Computed values

At the HSE06+D3 level, Zn2Al2Se5 (P-3m1) shows a mean atomic volume of 22.4 A^3/atom.
At the r2SCAN meta-GGA level, Mn4Mg4Si3Ge (I4mm) (uniaxial [110] strain of +0.5%) (remark: not the ground state; doubtful: the cells may be in different spin or electronic states, so their differences needn't come from the stated change) shows a magnetic moment of 1.01 μ_B/atom.
At the r2SCAN meta-GGA level, the tin silver germanide SnAgGe (F-43m) (fixed SnPtGe cell) shows a mean nearest-neighbor separation of 2.714 Å and a mean distance between the silver site and the 8 closest atoms of 2.714 Å.
At the vdW-DF level, Fe2NiPb (F-43m) shows a density of states within about 0.2 eV of the Fermi energy of 0.631 states/eV per atom, an average Fermi velocity of 3.906 10⁵ m/s, a spin polarisation in the vicinity of the Fermi level of -27.01 % and a highest spin magnetic moment among all atomic sites of 2.844 μB.
At the DFT (PBEsol) level, the silver aluminum tin telluride AgAlSnTe4 (I-4) shows a harmonic mean of the directional hole effective masses of 0.175 m_0.
At the DFT-LDA level, InYAgNaI6 (R3) shows a mean atomic volume of 35.9 A^3/atom.
According to DFT (PBEsol), SnRbS2F (P21/m) has a ΘD (elastic) of 220.8 K.
According to B1WC, CdMgGe2P3As (P1) (uniaxial [010] strain of +4.5%) has a theoretical direct gap Eg,dir of 1.694 eV.
At the r2SCAN meta-GGA level, Cs2ThBr5I (I4mm) (+1.6% uniaxial strain along [100]) shows a theoretical VBM–CBM gap of 4.01 eV.
At the r2SCAN+D3(BJ) level, HfSe3 (hafnium triselenide) (P21/m) (uniaxial [010] strain of -0.75%) shows a unit-cell parameter a of 5.404 Å, a lattice constant b of 3.696 Å, a unit-cell edge length c of 9.480 Å, a calculated density of 7.350 g/cc, a mean nearest-neighbor separation of 2.529 Å and a d_min(Hf–first shell) of 2.702 Å. When HfSe3 (P21/m) is measured, a = 5.379 Å (295 K, powder X-ray diffraction, on the paper's own axes).
According to HSE06 hybrid DFT, the Ca-Pt-Li compound CaPtLi2 (P4/mmm) (fixed CaPtAu2 cell) (remark: without LO-TO splitting) has a highest phonon wavenumber at q = 0 (without LO–TO splitting) of 423 1/cm.
According to WC, the Pt-Au compound PtAu (P4/nmm) has a density of states within about 0.2 eV of the Fermi energy of 0.992 states/eV per atom and an average Fermi velocity of 3.748 10⁵ m/s.
According to HSE12, the titanium aluminum silicide Ti2AlSi (P4/mmm) has a stiffness matrix element C13 of 86.80 GPa, a stiffness matrix element C33 of 245.1 GPa, a stiffness matrix element C44 of 133.9 GPa, a Poisson's ratio νH in the Hill approximation of 0.224, a longitudinal wave velocity of the polycrystalline aggregate of 8.037 km/s and an aggregate shear-wave velocity VS of 4.794 km/s.
At the r2SCAN+D3(BJ)-ATM level, MgCaSrTeO6 (Cm) shows a total (electronic + ionic) dielectric constant of 20.7.
At the r2SCAN meta-GGA level, the magnesium zinc oxide MgZnO2 (C2/m) (under 5 GPa pressure) shows a maximum first-shell bond length around zinc of 2.120 Å and a volume change of -2.563 %.
At the HSE06 hybrid DFT level, the Sc-Y-Al compound Sc3YAl8 (P3m1) shows a theoretical VBM–CBM gap of 0.00 eV.
According to PBE0-1/3, Co4AsP3SeS3 (R3) has a mean atomic volume of 13.7 A^3/atom.
At the SevenNet-l3i5 (machine-learned potential) level, the scandium indium sulfide ScIn3S6 (R3) shows a mean atomic volume of 22.5 A^3/atom.
According to PET-OMat-S (machine-learned potential), the calcium lead selenide CaPb4Se5 (I4/m) has a mean atomic volume of 29.4 A^3/atom.
According to SG4, the tungsten aluminum carbide W2AlC (Cm) has a mean atomic volume of 13.0 A^3/atom.
According to HSE06 hybrid DFT, the titanium aluminum carbide TiAlC2 (P4/mmm) has a softest optical mode frequency at q = 0 (negative if unstable) of 238.2 1/cm.
At the DFT-LDA level, GaAsO3 (R3m) shows a ΘD (elastic) of 303.0 K.
According to DFT-LDA, GaAl2InP2Sb2 (Pm) (remark: without LO-TO splitting) has a highest phonon wavenumber at q = 0 (without LO–TO splitting) of 438 1/cm.
At the HSE06+BSE level, delafossite copper(I) aluminate (R-3m) (uniaxial ε_[11-20] = +1.6%, ε⊥ = 0) (remark: doubtful: the reference from which the result counts may be unsound) shows an Eb^exc of the direct-exciton ground state of 0.627 eV.
According to DFT (PBEsol), KLaO2 (P63/mmc) has a softest optical mode frequency at q = 0 (negative if unstable) of 35.81 1/cm, an orientationally averaged electronic relative permittivity εr,∞ of 3.747, a directionally averaged long-wavelength refractive index of 1.936 and a ne − no of -0.211.
At the PBEsol+DMFT level, the zirconium vanadium phosphide ZrVP (P-62m) (fixed ZrMoP cell) shows a largest lasting magnetic moment of any d shell in the paramagnetic regime of 0.726 μB, a largest equal-time local magnetic moment of any d shell of 2.004 μB and a quasiparticle mass enhancement of 1.599.
According to DFT (PBEsol), Al2O3 (aluminium oxide) (Pnma) has a mean atomic volume of 11.0 A^3/atom. Measurements on Al2O3 (R-3c) find a volume of 8.48 Å³/atom (diffraction).
According to AM05, the Mo-Pd-Zn compound MoPd6Zn (P4/mmm) (remark: doubtful: it includes the strain energy of another functional's geometry) has a formation energy of -0.25 eV/atom.
At the MACE-MPA-0 (machine-learned potential) level, the strontium barium oxide SrBaO4 (C2/m) shows a formation energy of -2.04 eV/atom.
At the MS-B86bl level, Sr6AsN (C2/m) shows a density of states within about 0.2 eV of the Fermi energy of 0.796 states/eV per atom.
According to r2SCAN+rVV10, the W-Ru-Co compound W6RuCo (Pm-3) has a mean atomic volume of 14.9 A^3/atom.
According to r2SCAN meta-GGA, TiPd7 (I4/mmm) (+1.2% biaxial strain in the (100) plane) has a softest optical mode frequency at q = 0 (negative if unstable) of 95.14 1/cm.